{"formula": "C₁₇H₂₂O₅S", "sg": "P1", "xc": "RS-DDH", "calculated direct band gap [eV]": 6.136}
{"formula": "Mg₂HgSSe₂", "sg": "Cmc2₁", "xc": "DFT (PBEsol)", "Voigt–Reuss–Hill shear modulus [GPa]": 14.90, "Young's modulus (Voigt–Reuss–Hill average) [GPa]": 40.77, "Poisson's ratio (Hill)": 0.368, "polycrystalline longitudinal sound velocity [km s⁻¹]": 3.891, "polycrystalline transverse sound velocity [km s⁻¹]": 1.779}
{"formula": "V₂NbCo₃", "sg": "P4/mmm", "xc": "DFT (PBEsol)", "magnetic moment per atom [μ_B/atom]": 0.45}
{"formula": "Zr₅Co", "sg": "Cmmm", "xc": "HSE06 hybrid DFT", "density of states N(E) averaged over approximately EF ± 0.2 eV [states/eV per atom]": 0.875}
{"formula": "Sn₃CdO₄", "sg": "Amm2", "xc": "rVV10", "density of states N(E) averaged over approximately EF ± 0.2 eV [states/eV per atom]": 0.043}
{"formula": "C₁₂H₂₄N₂Se₂", "sg": "P-1", "xc": "HSE06+D3", "me* [m0]": 2.96}
{"formula": "Rb₂MnF₅", "sg": "P4/mmm", "xc": "LDA+U", "maximum site-projected spin moment [Bohr magnetons]": 3.731, "expt.": "ordered moment = 3.3 μB (for Mn, neutron powder diffraction)"}
{"formula": "Hf₂PdO", "sg": "Cmcm", "case": "at the lattice parameters of Hf₂PdN", "xc": "BEEF-vdW", "density of states N(E) averaged over approximately EF ± 0.2 eV [states/eV per atom]": 0.392}
{"formula": "WRu5", "sg": "P-62m", "case": "on the lattice of WAu5", "xc": "r2SCAN meta-GGA", "density of states N(E) averaged over approximately EF ± 0.2 eV [states/eV per atom]": 1.070}
{"formula": "NbCo3NiAg", "sg": "Cm", "case": "Cm order with 42% unlike pairs", "xc": "HSE06 hybrid DFT", "remark": "doubtful: it includes the strain energy of another functional's geometry", "enthalpy of formation [eV per atom]": 0.05}
{"formula": "Zn₄Si₃GeO₁₂", "sg": "P-1", "case": "at a pressure of 2.5 GPa", "xc": "DFT (PBEsol)", "calculated direct band gap [eV]": 3.283}
{"formula": "SrMg₂Ir₄Si₄", "sg": "I-42m", "case": "-2% uniaxial deformation along [100]", "xc": "r2SCAN meta-GGA", "c lattice constant [Å]": 8.118, "density ρ [g/cm3]": 8.660, "mean distance to the closest neighbouring atom [Å]": 2.456, "distance from silicon to the closest atom in its first coordination shell [Å]": 2.280, "maximum distance from Si to its first-shell neighbors [Å]": 2.448, "average transverse strain [%]": 0.522}
{"formula": "Ti₂Au₂AlTl", "sg": "P-4m2", "xc": "r2SCAN meta-GGA", "elastic Debye temperature θD [K]": 268.7}
{"formula": "elemental phosphorus", "sg": "R-3m", "case": "at a pressure of 4 GPa", "xc": "HSE06+D3", "calculated direct band gap [eV]": 2.389, "harmonic average of the effective mass of holes over crystal directions [m0]": 0.761, "expt.": "P (black phosphorus (orthorhombic), Cmce) at ambient pressure: band gap = 0.33 eV (4.4 K, scanning tunneling spectroscopy); P (black, Cmce) at ambient pressure: hole mass = 0.17 m_e (principal component 1)"}
{"formula": "K₅PtAuO₂", "sg": "P4/mmm", "xc": "GAM", "elastic constant C44 [GPa]": 8.42, "Poisson's ratio (Hill)": 0.262, "polycrystalline longitudinal sound velocity [km s⁻¹]": 3.134, "polycrystalline transverse sound velocity [km s⁻¹]": 1.781, "elastic Debye temperature θD [K]": 188.8}
{"formula": "SnSi4C5", "sg": "Cm", "xc": "rev-vdW-DF2", "remark": "doubtful: it includes the strain energy of another functional's geometry", "enthalpy of formation [eV per atom]": -0.03}